DFT results

C46H44N6S2 in P-1 by r²SCAN+D3(BJ) (remark: doubtful) → m_e* 2.73 m_e
Bi2Mg2RbCs in P4mm by PET-MAD-S 1.6 (machine-learned potential) → mean atomic volume 37.2 Å³ per atom
rock-salt ZnTe by DFT (PBEsol) → mean atomic volume 22.5 Å³ per atom [experiment: ZnTe (F-43m): volume 28.22 Å³/atom (diffraction)]
BiTlInCs in R3m by r2SCAN meta-GGA → density 6.572 g/cm^3, avg. NN distance r_NN 3.353 Å, avg. NN distance at the In site (6 neighbors) 3.490 Å
Bi3AsS2Te4 in R3m by HSE06+D3(BJ) → calculated lowest direct bandgap 0.650 eV
Mg4La3Sr in I4/mmm by PET-OMat-S (machine-learned potential) → ΔE relative to the P4/mmm configuration -3.167 meV per atom
Pb2STe in C2/m by SevenNet-l3i5 (machine-learned potential) → K_0 42 GPa
PtNO2F6 in Cmmm by rev-vdW-DF2 → DOS within ~0.2 eV of E_F 0.708 states/eV per atom, spin polarization around the Fermi energy -71.44 %, largest local spin magnetic moment μ_spin 0.454 μB
Hf5C4O in Immm by r2SCAN meta-GGA → DOS within ~0.2 eV of E_F 0.171 states/eV per atom, G_VRH 184.5 GPa, Young's modulus E in the Hill approximation 440.1 GPa, Poisson's ratio ν_H in the Hill approximation 0.193, polycrystalline longitudinal sound velocity 6.149 km s⁻¹, isotropic aggregate V_S 3.793 km s⁻¹
In3Ga2AsSb4 in R3m, +0.5% biaxial strain in the (0001) plane by WC → mean atomic volume 31.6 Å³ per atom
CoZr2Si3 in P63/mmc by SevenNet-0 (machine-learned potential) → G_VRH 69.34 GPa, Young's modulus E in the Hill approximation 183.4 GPa, elastic stiffness c11 264.9 GPa, elastic stiffness c12 133.9 GPa, elastic stiffness c13 113.3 GPa, elastic stiffness c33 299.0 GPa
Ga2Ti5ZrO2 in Amm2 by TM → DOS within ~0.2 eV of E_F 0.634 states/eV per atom